Simulation summary

BiSb3Se4Te2 (Cm, No. 8), 2D sheet, 1L / PBEsol+D3(BJ) / E_vac − E_CBM: 4.90 eV
CoCl3 (R-3, No. 148), 2D sheet, 1L / HSE06 / E_vac − E_CBM: 4.81 eV
BiGaO3 (001) surface (P2_1/c, No. 14), 7.5 Å thick film / mBEEF / E_vac − E_CBM: 2.59 eV
Ti2FeCoSb2 (R3m), (11-20) surface, 8.2 Å film / r2SCAN (remark: doubtful) / E_vac − E_CBM: 4.19 eV
Hg2Zn2S3Te (11-20) surface (P3m1, No. 156), 8.1 Å thick film / PBEsol / E_vac − E_CBM: 4.26 eV
PtTe (101) surface (P4_2/mmc, No. 131), 10.2 Å thick film / r2SCAN / E_vac − E_CBM: 5.03 eV
SrCaZn2Si2 (11-20) surface (P-3m1, No. 164), 8.4 Å thick film / r2SCAN / E_vac − E_CBM: 3.08 eV
La2GaN3 (001) surface (C2/c, No. 15), 17.8 Å thick film / r2SCAN / E_vac − E_CBM: 2.03 eV
Sc2InAlN4 (P4/mmm), (110) surface, 6.7 Å film / HSE12 / E_vac − E_CBM: 2.90 eV
orthorhombic antiperovskite Ba3SiO (001) surface, 11.1 Å thick film / PBEsol / E_vac − E_CBM: 1.64 eV
ScSbSe2Te, neutral Te vacancy (next to 3 Sb) in a sheet, 30-atom cell / MVS (remark: doubtful) / E_vac − E_CBM: 4.62 eV
Ca3N2 (100) surface (C2/m, No. 12), 12.1 Å thick film / HSE06 / E_vac − E_CBM: 1.75 eV
MgBi2F12 (P-1), sheet, 2 layers / r2SCAN+D3(BJ) / E_vac − E_CBM: 7.75 eV
KTe (11-20) surface (P6_3/mmc, No. 194), 13.9 Å thick film / PBEsol / E_vac − E_CBM: 3.04 eV
CdZn4SeTe4 (11-20) surface (R3m, No. 160), 8.6 Å thick film / r2SCAN / E_vac − E_CBM: 3.46 eV
WVO4 (100) surface (P-42_1m, No. 113), 9.4 Å thick film / HSE06 (remark: doubtful) / E_vac − E_CBM: 4.87 eV
InGa4As3Sb2 (11-20) surface (R3m, No. 160), 6.3 Å thick film / r2SCAN / E_vac − E_CBM: 4.58 eV
ordered CdS0.4Se0.6 (11-20) surface (R3m, No. 160), 8.5 Å thick film / r2SCAN / E_vac − E_CBM: 4.19 eV
NaSrBi, (10-10) film, about 7 Å thick (on the ordered crystal's own axes) / HSE06 / E_vac − E_CBM: 2.78 eV
ε-InSe (P-6m2), sheet, 2 layers / r2SCAN+D3(BJ) / E_vac − E_CBM: 4.41 eV; vs experiment: InSe (layered, R3m): electron affinity 4.45 eV (few layers)
RaO (Fm-3m), (110) surface, 10.0 Å film / N12-SX / E_vac − E_CBM: 1.13 eV
Ba2Si (Pnma), (001) surface, 5.0 Å film / HSE06 / E_vac − E_CBM: 1.68 eV
Ga2Al2NP3 (11-20) surface (P3m1, No. 156), 3.7 Å thick film / HSE06 / E_vac − E_CBM: 3.22 eV
TiCl2 (Fmm2, No. 42), 2D sheet, N = 3 layers / LDA / E_vac − E_CBM: 3.61 eV